Calculations on Cu(NO3)2 in Pbca with r²SCAN+U yield a volume of 11.6 Å³ per atom. Measurements on Cu(NO3)2 (Pmn21) find a volume of 12.92 Å³/atom (diffraction).
Calculations on YWN₃ in C2/c, no. 15 with HSE06 yield a volume of 15.2 Å³ per atom.
With r²SCAN, we obtain for LiMgSn₂Ta₃WO₁₆ in P4̄2₁m, no. 113 a volume of 11.5 Å³ per atom.
With r²SCAN, we obtain for NiGe2O6 in Pnma a volume of 9.3 Å³ per atom.
With r²SCAN+rVV10, we obtain for PbY₂F₈ in C2/m, no. 12 a volume of 13.2 Å³ per atom.
Calculations on 2H-tantalum(IV) telluride in P6₃/mmc, no. 194 with r²SCAN+rVV10 yield a volume of 27.6 Å³ per atom. Experimentally, TaTe2 (C2/m) has a volume of 26.32 Å³/atom (diffraction).
Calculations on UCo₁₅Ga₁₆ in Fm3̄m, no. 225 with r²SCAN yield a volume of 12.4 Å³ per atom.
Calculations on InSe (indium(II) selenide) in Pnnm, no. 58 with r²SCAN+rVV10 yield a volume of 26.3 Å³ per atom.
Calculations on Ti₈Fe₈Co₁₅ in F4̄3m, no. 216 with r²SCAN yield a volume of 12.6 Å³ per atom.
With vdW-DF3-opt2, we obtain for PbSnSe₂ in Cm, no. 8 a volume of 27.7 Å³ per atom.
Calculations on Ta₁₅C₁₃ in C2/m, no. 12 with r²SCAN yield a volume of 11.8 Å³ per atom.
With r²SCAN+U, we obtain for Mg4W3O12(O2) in C2/c a volume of 11.2 Å³ per atom.